First-principles data

| Formula | Symmetry | System | Method | Result | measured |
|---|---|---|---|---|---|
| monoclinic Y₂CdZrO₆ | P2₁/c, #14 | - | PBE | unit-cell edge length a 9.135 angstrom; b-axis length 5.379 angstrom; c lattice constant 5.757 angstrom; crystallographic density D_x 5.607 g/cm³; average nearest-neighbor distance ⟨d_NN⟩ 2.158 angstrom; lattice angle β of the conventional cell 91.12 degrees | - |
| Zr10Sn7 | P-31m | Pb substituting for Sn (6-fold site), 1 in 14 | PBEsol | unit-cell edge length a 8.592 angstrom; c lattice constant 5.877 angstrom; ⟨d_NN⟩ (dopant site, 6-fold coordination) 2.826 angstrom; relative change in volume per atom 0.332 % | - |
| Ga6Se5S | - | sheet | r2SCAN | unit-cell edge length a 3.742 angstrom; b-axis length 19.44 angstrom; vertical height h between the lowest and highest atoms 4.794 angstrom | - |
| cubic Nb | Im3̄m, #229 | substitutional zirconium (ZrNb), 1 in 32 | PBE | unit-cell edge length a 3.316 angstrom; ⟨d_NN⟩ (dopant site, 8-fold coordination) 2.928 angstrom; relative change in volume per atom 0.719 % | - |
| rhombohedral MgCdSn₂O₆ | R3, #146 | substitutional antimony on the tin site (SbSn) (site 2 of 2), 1 in 8 | PBE | unit-cell edge length a 5.473 angstrom; c lattice constant 14.68 angstrom; ⟨d_NN⟩ (dopant site, 6-fold coordination) 2.067 angstrom; relative change in volume per atom 0.930 % | - |
| MnGa4 | R-3m | - | PBE | unit-cell edge length a 7.938 angstrom; c lattice constant 4.854 angstrom | - |
| tetragonal perovskite PbTiO₃ | - | - | PBEsol | unit-cell edge length a 3.860 angstrom; c lattice constant 4.263 angstrom; crystallographic density D_x 7.924 g/cm³; average nearest-neighbor distance ⟨d_NN⟩ 1.990 angstrom; Pb–neighbour distance averaged over the 12 closest atoms 2.860 angstrom | a = 3.905 Å (tetragonal perovskite, 293 K), density 7.9 g/cm³ (single crystal) |
| monoclinic CdZn₂S₂Se | Cm, #8 | substitutional phosphorus on the sulfur site (PS) (site 4 of 4), 25% P | PBE | unit-cell edge length a 15.21 angstrom; b-axis length 3.918 angstrom; c lattice constant 9.723 angstrom; ⟨d_NN⟩ (dopant site, 4-fold coordination) 2.444 angstrom; relative change in volume per atom -0.063 % | - |
| cubic Yb | Fm3̄m, #225 | - | PBEsol | unit-cell edge length a 5.280 angstrom | a = 5.485 Å (fcc (β), 297 K) |
| cubic Ba₂HfZrO₆ | Fm3̄m, #225 | substitutional vanadium on the zirconium site, 25% V | PBE | unit-cell edge length a 8.371 angstrom; ⟨d_NN⟩ (dopant site, 6-fold coordination) 2.025 angstrom; relative change in volume per atom -1.787 % | - |
| orthorhombic LaTaO₄ | - | - | PBE | unit-cell edge length a 3.972 angstrom; b-axis length 14.99 angstrom; c lattice constant 5.665 angstrom | a = 3.931, b = 14.793, c = 5.618 Å (diffraction, on the paper's own axes) |
| orthorhombic GaAl₃As₄ | Amm2, #38 | - | PBEsol | unit-cell edge length a 4.015 angstrom; b-axis length 8.029 angstrom; c lattice constant 11.35 angstrom; crystallographic density D_x 4.087 g/cm³; average nearest-neighbor distance ⟨d_NN⟩ 2.457 angstrom; Ga–neighbour distance averaged over the 4 closest atoms 2.459 angstrom | - |